Calculations on orthorhombic MgSiN₂ (under biaxial strain of +1.5% in the (100) plane) with HSE yield a computed band gap of 5.4 eV. As measured, unstrained MgSiN2 (wurtzite-type superstructure, orthorhombic, Pna21) has a band gap of 5.6 eV (powder, X-ray absorption and emission spectroscopy).